CrNbN$_2$ in R$\bar{3}$m
functional: DFT (r2SCAN)
N(E) within ~0.2 eV of E$_F$: 0.479 states/eV per atom
average Fermi velocity: 4.509 10⁵ m/s
spin polarisation near the Fermi level: 31.96 %
highest spin moment of any atom: 2.139 μ_B

InGaO$_3$ in Cm
functional: DFT (PBEsol)
shortest Ga–X distance (X in the first shell): 1.872 angstrom
maximum first-shell bond length around gallium: 2.092 angstrom

KSrCO$_3$F in P$\bar{6}$m2, uniaxial ε_[0001] = +1.5%, ε$_⊥$ = 0
functional: DFT (PBEsol)
average electron effective mass: 0.61 m_0

luzonite-type In$_3$GaAs$_4$ in P$\bar{4}$3m, biaxially strained by -1.5% in the (001) plane
functional: hybrid DFT (HSE06)
computed band gap E$_g$: 0.60 eV
observed: unstrained In0.75Ga0.25As (alloy, F-43m): band gap 0.57 eV (12 K, band-to-band photoluminescence peak)

W$_3$MoS$_4$Se$_4$ in Pm
functional: PET-OMat-S (machine-learned potential)
remark: doubtful: it includes the strain energy of another functional's geometry
formation energy from the elements: -0.68 eV/atom

In$_3$GaSbBi$_3$ in Pmm2
functional: DFT (LDA)
computed band gap E$_g$: 0.00 eV

willemite-II Si$_3$N$_4$, uniaxial strain ε = +1% along [001]
functional: DFT (PBE)
static ε$_r$: 9.4
observed: unstrained Si3N4 (amorphous): static permittivity 7 (low-frequency)

NaMoO2 in R-3m, +2.4% biaxial strain in the (0001) plane
functional: DFT (PBEsol)
N(E) within ~0.2 eV of E$_F$: 0.303 states/eV per atom
average Fermi velocity: 5.996 10⁵ m/s
total energy per atom referenced to zero strain: 12.52 meV/atom
average in-plane normal stress (+ tensile, − compressive): 8.053 GPa

LaYO$_3$ in P3m1, (0001) biaxial strain, ε$_∥$ = +2.4%, ε$_⊥$ = 0
functional: TPSS
average electron effective mass: 0.97 m_0

Cs4BiTaCl12 in P-3m1
functional: PET-MAD-S 1.6+D3(BJ) (machine-learned potential)
atomic volume: 31.8 Å3/atom

CrTiCN in P4/mmm, -3% uniaxial strain along [100]
functional: DFT (PBEsol)
remark: not the ground state
N(E) within ~0.2 eV of E$_F$: 0.689 states/eV per atom
average Fermi velocity: 3.166 10⁵ m/s
spin polarisation near the Fermi level: 48.72 %
highest spin moment of any atom: 1.542 μ_B

Sc$_2$YN$_3$ in Immm
functional: DFT (PBE)
Hill shear modulus: 136.1 GPa
Young's modulus (Voigt–Reuss–Hill average): 326.4 GPa
ν$_{VRH}$: 0.200
speed of sound (longitudinal, polycrystalline): 8.655 km/s
polycrystalline shear wave velocity: 5.303 km/s
Debye temperature Θ$_D$ from the average sound velocity: 748.4 K

α-quartz SiO$_2$, biaxially strained by +1.2% in the (0001) plane
functional: DFT (PBEsol)
relative change in the (0001) interplanar spacing: -0.142 %

1T-PtSe$_2$, uniaxial strain ε = -3% along [1$\bar{1}$00]
functional: r²SCAN+rVV10
remark: doubtful: it relaxed to a cell whose proportions differ from the given one's by over 8%
atomic volume: 21.4 Å3/atom
observed: unstrained PtSe2 (P-3m1): volume 20.18 Å³/atom (diffraction)

CaZn2PAs in P2/m
functional: r²SCAN+D3(BJ)
N(E) within ~0.2 eV of E$_F$: 0.228 states/eV per atom

LiSrTiH$_6$ in F$\bar{4}$3m, uniaxial ε_[111] = -3%, ε$_⊥$ = 0
functional: AM05
highest spin moment of any atom: 0.777 μ_B

NiPt in P3m1, biaxially strained by -0.8% in the (11$\bar{2}$0) plane
functional: MEAM (force field)
atomic volume: 13.1 Å3/atom

BaSr$_2$Ti$_3$O$_9$ in Cmmm
functional: rigid-ion Morse (force field)
remark: without LO-TO splitting
ω$_{max}$(Γ): 725 cm^-1

BaGa$_2$H$_2$ in P$\bar{3}$m1
functional: PW91
N(E) within ~0.2 eV of E$_F$: 0.050 states/eV per atom

InGa$_3$TeSe$_3$ in P3m1, biaxially strained by -2.4% in the (0001) plane
functional: PET-OMAD-S+D3(BJ) (machine-learned potential)
atomic volume: 24.4 Å3/atom

Cu$_3$Zn$_2$S$_5$ in I4/mmm
functional: SevenNet-l3i5 (machine-learned potential)
atomic volume: 15.6 Å3/atom

WSe$_2$, freestanding sheet
functional: HSE03
computed smallest direct gap: 1.837 eV

Al$_3$NPAs in P3m1, biaxially strained by +2% in the (0001) plane
functional: DFT (PBEsol)
minimum optical phonon frequency ω$_{min}$ at the Γ point (imaginary modes negative): 77.00 cm^-1

SnSi$_2$Ge$_3$ in Cc
functional: MACE-MPA-0 (machine-learned potential)
formation energy from the elements: 0.06 eV/atom

Li$_2$Cr$_3$TeO$_8$ in R$\bar{3}$m, (10$\bar{1}$0) biaxial strain, ε$_∥$ = +2.25%, ε$_⊥$ = 0
functional: PET-OMat-S (machine-learned potential)
total energy per atom referenced to zero strain: 9.352 meV/atom
average in-plane normal stress (+ tensile, − compressive): 5.660 GPa

BaTiO$_3$ in Amm2
functional: hybrid DFT (HSE06)
computed smallest direct gap: 4.186 eV
observed: BaTiO3 (tetragonal, P4mm): smallest direct gap 3.13 eV (single crystal, 298 K, from k^2 extrapolation, optical absorption edge)

Zn$_2$VAsO$_7$ in C2/m
functional: DFT (PBEsol)
atomic volume: 12.0 Å3/atom

TaO2F in P4/mmm
functional: DFT (r2SCAN)
computed band gap E$_g$: 1.96 eV
observed: TaO2F (perovskite-type with empty A site, Pm-3m): band gap 4.1 eV (powder, diffuse reflectance)

InGa$_4$Al$_3$N$_8$ in Cm
functional: SevenNet-0 (machine-learned potential)
atomic volume: 11.8 Å3/atom

Nb$_4$Te$_3$ in R$\bar{3}$m, at the lattice parameters of Bi$_4$Te$_3$
functional: optB88-vdW
remark: doubtful
N(E) within ~0.2 eV of E$_F$: 0.931 states/eV per atom

PbSrZr$_2$O$_6$ in Fm$\bar{3}$m, at the lattice parameters of PbSrTi$_2$O$_6$
functional: DFT (PBEsol)
average nearest-neighbor distance: 2.115 angstrom
average Zr-site bond length (6 nearest neighbors): 1.953 angstrom

PbSnPF in Amm2
functional: SCAN
remark: doubtful: it includes the strain energy of another functional's geometry
formation energy from the elements: -0.63 eV/atom